According to r2SCAN+rVV10, W₂S₃Se [Cm] (remark: doubtful) has a me* of 0.50 m₀.
According to GGA-PBE, AuSbTe₂ [R3m] has a DOS within ~0.2 eV of EF of 0.605 states/eV per atom and an average Fermi velocity of 7.922 10⁵ m/s.
According to SevenNet-l3i5 (machine-learned potential), a neutral Zn vacancy in CdZnTe2 [R3m] (28-atom cell, from the pure elements) has a ΔEf of 1.40 eV.
At the PET-OMat-S (machine-learned potential) level, Pb substituting for In in InGaTe2 [R-3m] (1 in 7) shows a substitution energy E_sub of -0.03 eV.
At the GGA-PBEsol level, the (110) surface of ZB InP (film thickness 10.5 Å) (remark: doubtful: it includes the strain energy of another functional's geometry) shows an E_surf of 0.69 J/m2. As measured, it has a surface energy of 0.86 J/m² ((110) face, fracture surface energy).
At the GGA-PBE level, the (001) surface of NiSi [Pmmn] (film thickness 18.7 Å) shows a work function Φ of 4.54 eV. Measurements on NiSi (Pnma) find a work function of 4.84 eV.
According to GGA-PBEsol, the (110) surface of zinc-blende ZnO (film thickness 6.4 Å) has an ionization energy of 6.02 eV. Experimentally, ZnO (P63mc) has an ionisation energy of 7.82 eV (photoemission threshold).
At the GGA-PBE level, the (0001) surface of corundum-type Ga₂O₃ (film thickness 6.8 Å) shows an ionization energy of 7.07 eV.
At the optB88-vdW level, a substitutional gallium impurity at the aluminum site (Ga(Al)) (site 1 of 4) in Ti₂NbAl₉ [C2/m] (substituted fraction x = 1/18) shows a DOS within ~0.4 eV of EF of 0.360 states/eV per atom.
At the r2SCAN+D3(BJ)-ATM level, the (010) surface of Al₂GeSiO₇ [Cm] (film thickness 3.9 Å) (remark: doubtful: the cell's symmetry or starting geometry may have kept it from a lower structure) shows a conduction band minimum below the vacuum level of 4.08 eV.
At the LDA level, a substitutional lead impurity at the indium site (Pb(In)) in InAl₃C₃ [P6̄m2] (substituted fraction x = 1/4) shows a substitution energy E_sub of 0.57 eV.
At the LAK level, the neutral indium vacancy (V(In)) (site 1 of 3) in In₃AlPAs₃ [P3m1] (32-atom supercell) shows a max. atomic spin moment ms of 0.353 Bohr magnetons.
According to GGA-PBEsol, the (110) surface of CoNiAl₂ [P4/mmm] (film thickness 4.0 Å) has an avg. NN distance rNN of 2.455 Å, a slab thickness between the outermost nuclei of 2.172 Å and a shortest interatomic distance of 2.452 Å.
According to GGA-PBE, a slab cut parallel to the (100) plane of GeSiN₂O (ca. 10 Å thick, in the ordered crystal's own setting, outermost N sites occupied by Sb) has a conduction band minimum below the vacuum level of 3.36 eV.
According to HSE06@PBE, the (100) surface of In2AlN3 [Cmc21] (10.2 Å film) has a calculated bandgap of 1.93 eV.
At the r²SCAN level, In3Al6CN8 [P1] (close pair) shows a d_min(C–C) of 2.026 Å.
At the GGA-PBE level, F substituting for O (site 3 of 3) in TiSi2O6 [C2] (1 in 24) (remark: doubtful) shows a max. atomic spin moment ms of 0.534 Bohr magnetons.
At the GGA-PBEsol level, Sn substituting for Pb in Cs2PbO3 [Cmc21] (1 in 6) shows a substitution energy E_sub of -2.25 eV.
According to WC, Al4AsP3 [P-43m] has a direction-averaged hole mass mh (harmonic mean) of 0.311 m₀.
According to GGA-PBEsol, CaZrCo₄Si₄ [C2/m] has a length of lattice vector a of 10.32 Å, a b of 3.783 Å, a unit-cell parameter c of 7.547 Å, a ρ_calc of 5.798 g/cm³, an avg. NN distance rNN of 2.353 Å and a conventional-cell β of 111.3 °.
At the GGA-PBE level, the (100) surface of GaAl₄N₅ [C2/m] (film thickness 4.2 Å) shows an avg. NN distance rNN of 1.818 Å, a slab thickness between the outermost nuclei of 3.127 Å and a shortest interatomic distance of 1.762 Å.
According to GGA-PBE, the (110) surface of zinc-blende CdSe [F-43m] (8.6 Å film) has a calculated bandgap of 1.50 eV. In the lab, bulk CdSe (sphalerite, F-43m) shows a band gap of 1.7 eV (300 K, direct).
According to GGA-PBEsol, BaAg₂As₂ [I4/mmm] has a length of lattice vector a of 4.487 Å, a unit-cell parameter c of 11.25 Å, a ρ_calc of 7.374 g/cm³, an avg. NN distance rNN of 2.821 Å and a shortest interatomic distance of 2.638 Å. Measurements on it find a = 4.603, c = 10.867 Å (single crystal, 295 K, single-crystal and powder X-ray diffraction).
According to GGA-PBEsol, a neutral Li vacancy (site 2 of 3) in Li2MgSi [P-43m] (32-atom cell) has an average outward relaxation of the first-neighbor shell around the defect of -0.384 Å and a maximum host-atom displacement Δr_max of 0.780 Å.
According to vdW-DF-cx, a nanosheet of Ti₂Sn₃S₁₀ [C2/m] (1-layer) has a calculated bandgap of 0.86 eV.
At the GGA-PBE level, a substitutional zinc impurity at the nickel site (Zn(Ni)) (10-fold site) in PtNi₃Ge₂Si₂ [Amm2] (substituted fraction x = 1/12) shows a substitution energy E_sub of 1.76 eV.
According to GGA-PBE, the (010) surface of lautite (CuAsS) (film thickness 5.7 Å) has an E_surf of 0.37 J/m2.
At the LDA level, Ge₄SiC [P3m1] shows a DOS within ~0.4 eV of EF of 0.123 states/eV per atom.
According to AM05, the (010) surface of GaAl₂As₂P [Cm] (film thickness 8.0 Å) has an ionization energy of 5.29 eV.
At the GGA-PBEsol level, a sheet of SnPtSeS3 shows an enthalpy of mixing from the two-dimensional end members SnPtS₄ and SnPtSe₄ of the same structure type of 9.984 meV/atom.
At the HSE06@PBE level, the (101̄0) surface of MgZnO₂ [R3̄m] (film thickness 5.3 Å) shows a calculated smallest direct gap of 2.667 eV. Experiment gives MgZnO2 (alloy, P63mc) a band gap of 4.5 eV (film).
At the GGA-PBE level, neutral interstitial copper (Cuᵢ) in CsCl-type CsI [Pm3̄m] (32-atom supercell) shows a maximum host-atom displacement Δr_max of 0.349 Å.